Computed values

Compound; Symmetry; Functional; Result; experiment
BaW₆Br₃Cl₁₁; P2₁, #4; DFT-HSE06; "calculated direct band gap 4.31 eV; calculated band gap with SOC 4.08 eV"; -
LiZn₂GaO₄; I-42m, #121; DFT-HSE06; "calculated direct band gap 3.60 eV; calculated band gap with SOC 3.60 eV"; -
half-Heusler ScRhTe; -; r²SCANh; "calculated direct band gap 1.28 eV; density 7.46 g cm⁻³; decomposition energy (negative if stable) -111 meV atom⁻¹"; -
MgTlAlGeAs₄; I-4, #82; DFT-HSE06; calculated direct band gap 1.11 eV; -
Na₃Au₅S₄; R-3m, #166; DFT-HSE06; calculated direct band gap 3.21 eV; -
TaCOF₇; Cm, #8; DFT-HSE06; calculated direct band gap 8.21 eV; -
BaTiWO₆; Pmc2₁, #26; DFT-HSE06; "calculated direct band gap 3.48 eV; calculated band gap with SOC 3.11 eV"; -
strontium peroxide (SrO₂); Immm, #71; DFT-HSE06; calculated direct band gap 4.35 eV; -
cubic BZO; -; DFT-HSE06; "calculated direct band gap 4.98 eV; calculated band gap with SOC 4.68 eV"; smallest direct gap 4.89 eV (cubic perovskite, UV-visible transmittance), band gap 4.97 eV (powder, 295 K, diffuse reflectance)
V₂SiSe₄; Pnma, #62; DFT-HSE06; calculated direct band gap 2.66 eV; -
CsScHf₃O₈; Cm, #8; r²SCAN0; "calculated direct band gap 7.28 eV; density 7.52 g cm⁻³; decomposition energy (negative if stable) 0 meV atom⁻¹"; -
MgAg2SiPo4; I-4; DFT-HSE06; calculated direct band gap 0.43 eV; -
Cu₂Ti₂O₅; C2/m, #12; r²SCAN+U; calculated direct band gap 1.89 eV; -
Ag2PdO3; C2/m; DFT-HSE06; calculated direct band gap 1.42 eV; -
CaCuOI₂; P-3m1, #164; DFT-HSE06; calculated direct band gap 1.83 eV; -
silicon dioxide (SiO₂); C2/m, #12; DFT-HSE06; calculated direct band gap 8.48 eV; SiO2 (P42/mnm): optical gap 8.75 eV (single crystal, 290 K, optical absorption threshold)